Simulation summary

| compound | space group | system | observed | method | remark | result |
|---|---|---|---|---|---|---|
| monoclinic RbAsF4 | C2 | - | - | PBEsol | - | cell length a 8.001 angstrom; b lattice parameter 4.722 angstrom; lattice constant c 6.476 angstrom; crystal density 3.455 g/cm3; mean NN distance 2.012 angstrom; average bond length from Rb to its 10 closest atoms 3.102 angstrom |
| tetragonal ordered In0.25Al0.75Sb | I-42m | (100) biaxial strain, ε = +1% | - | r2SCAN | without LO-TO splitting | top zone-centre optical mode 324 1/cm |
| HfRu3B | Pm-3m | - | - | r2SCAN | - | mean atomic volume 13.7 A^3/atom |
| tetragonal WRh2Al | P4/mmm | - | - | PBEsol | - | mean atomic volume 13.8 A^3/atom |
| monoclinic ordered SrZr0.5Ti0.5O3 | C2/m | - | - | r²SCAN0 | - | theoretical E_g 5.26 eV |
| SiSSe | C2/m | at 3 GPa | - | PET-OMat-S+D3(BJ) (machine-learned potential) | - | mean atomic volume 22.1 A^3/atom |
| monoclinic HfSnS2Se2 | Cm | -4.5% strain applied along the [001] axis | - | HSE06+D3(BJ) | doubtful | theoretical minimum direct band gap 0.888 eV |
| orthorhombic BaSBr | Immm | - | - | PBEsol | without LO-TO splitting | top zone-centre optical mode 488 1/cm |
| cubic Mg3FeO4 | Pm-3m | - | - | r²SCAN+rVV10 | not the ground state | maximum site-projected spin moment 3.442 Bohr magnetons |
| rhombohedral Ba2IrCu | R3m | (0001) biaxial strain, ε = -0.75% | - | PBEsol | - | lowest zone-center optical phonon frequency (negative if imaginary) 58.75 1/cm |
| trigonal ScInAlN3 | P3m1 | - | - | r2SCAN | doubtful | hole conductivity effective mass (directional harmonic mean) 0.695 m₀ |
| Al | Fm-3m | -1.2% uniaxial strain along [111] | unstrained Al (Fm-3m): resistivity = 2.8 μΩ cm (bulk), resistivity = 2.65 μΩ cm (polycrystal, 293 K, handbook value), electron–phonon coupling constant = 0.38 (by McMillan's formula, inverted McMillan formula from Tc and the Debye temperature) | PBEsol | - | e-ph resistivity at 300 K (I ∥ ab) 2.310 micro-ohm cm; ρ_ph(300 K) along c 2.395 micro-ohm cm; λ_ep 0.410; mean free path of electrons at 300 K 22.98 nm |
| hexagonal PtAu3 | P-6m2 | - | - | PBEsol | - | basal-plane ρλ 8.021 10⁻¹⁶ Ω m²; ρ_0λ along c 12.12 10⁻¹⁶ Ω m² |
| hexagonal ordered Rb2NaAs0.5P0.5 | P-6m2 | cell parameters taken from K4Na2AsP | - | HSE06 | without LO-TO splitting | top zone-centre optical mode 186 1/cm |
| trigonal Mg2LuAs2 | P-3m1 | cell parameters taken from Mg2LaAs2 | - | PBEsol | - | average DOS within approximately ±0.2 eV of the Fermi level 0.429 states/eV per atom |
| K2Pb2O3 | I213 | - | volume = 21.31 Å³/atom (diffraction) | HSE06 | - | mean atomic volume 22.1 A^3/atom |